{"compound": "scheelite-type thallium(I) pertechnetate", "method": "DFT-PBEsol", "crystal density [g/cm³]": 5.808, "mean nearest-neighbour distance [Å]": 1.902, "cell length a [Å]": 5.726, "cell length c [Å]": 12.77, "mean Tl-site bond distance (CN = 8) [Å]": 2.863}
{"compound": "In2Ba3O6", "space_group": "I4/mmm, No. 139", "system": "under biaxial strain of -1.6% in the (100) plane", "method": "DFT-PBEsol", "crystal density [g/cm³]": 6.525, "mean nearest-neighbour distance [Å]": 2.238, "longest Ba–neighbour distance in the first coordination sphere [Å]": 2.764, "lattice strain perpendicular to the (100) planes [%]": 1.752}
{"compound": "L12 Fe3Al", "space_group": "Pm-3m", "experiment": "Fe3Al (ordered bcc, Fm-3m): density = 6.67 g/cm³", "method": "DFT-PBEsol", "crystal density [g/cm³]": 6.845, "mean nearest-neighbour distance [Å]": 2.555, "cell length a [Å]": 3.614, "mean Al-site bond distance (CN = 12) [Å]": 2.555}
{"compound": "CdSnAs2 (cadmium tin diarsenide)", "space_group": "P-4m2, No. 115", "experiment": "CdSnAs2 (chalcopyrite, I-42d): density = 5.72 g/cm³", "method": "DFT-r2SCAN", "crystal density [g/cm³]": 5.576, "mean nearest-neighbour distance [Å]": 2.639, "cell length a [Å]": 4.278, "cell length c [Å]": 6.199, "minimum distance from Sn to any other atom [Å]": 2.646}
{"compound": "KAsCO", "space_group": "R3m, No. 160", "method": "DFT-PBEsol", "crystal density [g/cm³]": 2.140, "mean nearest-neighbour distance [Å]": 1.762, "cell length a [Å]": 4.915, "average distance from the As site to its first coordination shell [Å]": 1.724}
{"compound": "Bi2S3 (bismuth sulphide)", "space_group": "R-3, No. 148", "experiment": "Bi2S3 (bismuthinite, stibnite type, Pnma): density = 6.8081 g/cm³ (299 K, X-ray diffraction)", "method": "DFT (LDA)", "crystal density [g/cm³]": 6.152, "mean nearest-neighbour distance [Å]": 2.774, "cell length a [Å]": 6.943, "cell length c [Å]": 19.95, "mean Bi-site bond distance (CN = 6) [Å]": 2.790}
{"compound": "TiZnTeO6", "space_group": "Cm, No. 8", "method": "DFT (LDA)", "crystal density [g/cm³]": 5.462, "mean nearest-neighbour distance [Å]": 1.856, "cell length a [Å]": 9.589, "cell parameter along the b axis [Å]": 3.746, "cell length c [Å]": 6.347, "conventional unit-cell parameter β [°]": 116.1}
{"compound": "TiSi3C3Sn", "space_group": "P3m1, No. 156", "method": "rVV10", "crystal density [g/cm³]": 4.358, "mean nearest-neighbour distance [Å]": 2.044, "cell length a [Å]": 3.122, "cell length c [Å]": 12.95, "average distance from the Ti site to its first coordination shell [Å]": 2.699}
{"compound": "TiSnSrBaO6", "space_group": "Pmm2, No. 25", "method": "DFT (LDA)", "crystal density [g/cm³]": 6.387, "mean nearest-neighbour distance [Å]": 2.098, "cell length a [Å]": 5.603, "cell parameter along the b axis [Å]": 5.627, "cell length c [Å]": 4.020, "mean Sn-site bond distance (CN = 6) [Å]": 2.030}
{"compound": "cubic barium metatitanate", "system": "+0.5% uniaxial strain parallel to [110]", "experiment": "unstrained BaTiO3 (cubic perovskite, Pm-3m): density = 6 g/cm³", "method": "DFT-PBEsol", "crystal density [g/cm³]": 6.116, "mean nearest-neighbour distance [Å]": 2.156, "smallest first-neighbour distance of oxygen [Å]": 1.988, "longest O–neighbour distance in the first coordination sphere [Å]": 1.995, "avg. transverse strain ε_T [%]": -0.112}
{"compound": "Ta3GeS4O", "space_group": "P-6m2, No. 187", "method": "DFT-PBE", "crystal density [g/cm³]": 7.234, "mean nearest-neighbour distance [Å]": 2.350, "cell length a [Å]": 7.403, "cell length c [Å]": 3.675, "mean Ta-site bond distance (CN = 5) [Å]": 2.566}
{"compound": "PtEuGe3", "space_group": "I4mm, No. 107", "experiment": "a = 4.475, c = 10.115 Å (powder X-ray diffraction)", "method": "DFT-PBEsol", "crystal density [g/cm³]": 9.571, "mean nearest-neighbour distance [Å]": 2.610, "cell length a [Å]": 4.444, "cell length c [Å]": 9.927, "mean Eu-site bond distance (CN = 17) [Å]": 3.362}
{"compound": "AlCNi3", "space_group": "Pm-3m", "system": "+1.5% uniaxial strain along [110]", "method": "DFT-PBEsol", "crystal density [g/cm³]": 6.837, "mean nearest-neighbour distance [Å]": 2.017, "smallest first-neighbour distance of carbon [Å]": 1.863, "longest C–neighbour distance in the first coordination sphere [Å]": 1.872, "avg. transverse strain ε_T [%]": -0.543}
{"compound": "Zn2PbMgTe4", "space_group": "P-4m2, No. 115", "method": "DFT-r2SCAN", "crystal density [g/cm³]": 5.320, "mean nearest-neighbour distance [Å]": 2.748, "cell length a [Å]": 4.481, "cell length c [Å]": 13.56, "mean Pb-site bond distance (CN = 4) [Å]": 3.134}
{"compound": "Sn2Cu", "space_group": "Cmmm, No. 65", "method": "DFT-PBEsol", "crystal density [g/cm³]": 7.716, "mean nearest-neighbour distance [Å]": 2.748, "cell length a [Å]": 4.315, "cell parameter along the b axis [Å]": 14.60, "cell length c [Å]": 4.111, "mean Sn-site bond distance (CN = 12) [Å]": 3.191}
{"compound": "Hg2Ca3", "space_group": "P4/mbm, No. 127", "experiment": "a = 8.476, c = 4.197 Å (U3Si2 type)", "method": "DFT-PBE", "crystal density [g/cm³]": 5.607, "mean nearest-neighbour distance [Å]": 3.249, "cell length a [Å]": 8.623, "cell length c [Å]": 4.154, "average distance from the Ca site to its first coordination shell [Å]": 3.289}